LDA predicts that TiHgCu₂S₄ (I4̄2m, No. 121) has a theoretical minimum direct band gap of 0.383 eV.

HSE06+D3 gives Bi₂OS₂ (P4/nmm, No. 129) ((001) biaxial strain, ε = -0.75%) an a-axis lattice constant of 3.900 Å, a unit cell dimension c of 14.05 Å, a ρ of 7.739 g cm⁻³, a nearest-neighbor distance averaged over all atoms of 2.482 Å, a minimum first-shell coordination distance d_min of O of 2.320 Å and a d_max from O to its first coordination shell of 2.320 Å. When unstrained Bi2OS2 (tetragonal layered, CeOBiS2 type, P4/nmm) is measured, a = 3.961, c = 13.802 Å (300 K, synchrotron powder XRD).

HSE06+D3(BJ) gives C₁₆H₁₅ (P1̄, No. 2) (pressure: 1 GPa) (remark: doubtful: the cell isn't fully relaxed) a theoretical band gap of 1.63 eV.

GW (G₀W₀@HSE06) gives Ba4Zn2PNAs2 (Pm) (-0.5% biaxial strain in the (001) plane) a theoretical minimum direct band gap of 1.317 eV.

LDA gives Al₄Ni₂CuIr (R3̄m, No. 166) a V/N of 12.1 Å^3/atom.

PBEsol predicts that Mo₃NbHf₂ (R3̄m, No. 166) has a V/N of 17.9 Å^3/atom.

LDA predicts that Sc3SnP2 (P63/mmc) has a V/N of 19.6 Å^3/atom.

r²SCAN gives KHTeO₃ (P1̄, No. 2) a harmonic mean of the directional hole effective masses of 2.882 m₀.

WC gives AlCoFe (I4mm, No. 107) (fixed FeCoGa cell) a net magnetization of 1.11 μ_B/atom.

SevenNet-l3i5 (machine-learned potential) predicts that Al4Ti3C6 (R-3m) has an arithmetic mean of the Voigt and Reuss shear moduli of 119.8 GPa, a VRH Young's modulus of 298.4 GPa, a C11 of 360.9 GPa, a C12 of 139.8 GPa, a C13 of 96.37 GPa and a C33 of 368.6 GPa.

LDA (VWN) predicts that PtTiSe₄ (P2/m, No. 10) (pressure: 1.5 GPa) has a D(E) averaged from about 0.2 eV below to about 0.2 eV above E_F of 0.360 states/eV per atom.

r²SCAN gives AlC₄O₂F₂ (P1̄, No. 2) (fixed TlC₄O₂F₂ cell) a D(E) averaged from about 0.4 eV below to about 0.4 eV above E_F of 0.175 states/eV per atom.

HSE06 predicts that Fe₃SrBa₂O₉ (P3̄m1, No. 164) has a D(E) averaged from about 0.4 eV below to about 0.4 eV above E_F of 0.091 states/eV per atom, a degree of spin polarisation around E_F of 96.16 % and a largest single-site spin moment (m_max) of 3.713 Bohr magnetons.

LDA gives orthorhombic perovskite strontium molybdate(IV) (Imma, No. 74) (under uniaxial strain of -0.75% in the [001] direction) a theoretical band gap of 0.00 eV.

PBEsol predicts that Cr2MoVN4 (P-6m2) has a V/N of 8.5 Å^3/atom.

Hartree-Fock predicts that Bi₂Ag₃Na₃ (R3̄m, No. 166) has a photon energy at which the absorption coefficient reaches 10 μm⁻¹ of 5.466 eV, a power reflection coefficient at 589 nm of 20.31 %, a real part of the complex refractive index at 589 nm of 2.641, a k at 589 nm of 0.000, a real part of the complex refractive index at 193 nm of 4.931 and a k at 193 nm of 2.656.

optB88-vdW predicts that Zn₃CdSe₄ (I4̄2m, No. 121) has a V/N of 25.3 Å^3/atom.

PET-OMat-S (machine-learned potential) gives Cu₂MoB₄ (Immm, No. 71) (remark: without LO-TO splitting) an ω_max(Γ) of 923 cm⁻¹.

PET-OMat-S (machine-learned potential) predicts that In5NAs3Sb (R3m) has a heat of formation of 0.01 eV atom⁻¹.

PET-MAD-S 1.6+D3(BJ) (machine-learned potential) gives C14H4I6N4 (P-1) a frequency of the lowest Γ-point optical mode (negative values denote imaginary frequencies) of 27.15 cm⁻¹.

MACE-MPA-0 (machine-learned potential) gives Hf2ZrNbO8 (P-42m) a V/N of 11.3 Å^3/atom.

EV93 predicts that GaV₂S₄ (I4₁/amd, No. 141) has a D(E) averaged from about 0.4 eV below to about 0.4 eV above E_F of 0.561 states/eV per atom and a largest single-site spin moment (m_max) of 1.995 Bohr magnetons.

r²SCAN predicts that nitrogen (N) (Immm, No. 71) (remark: doubtful) has a harmonic mean of the directional hole effective masses of 5.745 m₀.

rVV10 predicts that MoSnSSe₃ (Pm, No. 6) has a heat of formation of -0.36 eV atom⁻¹.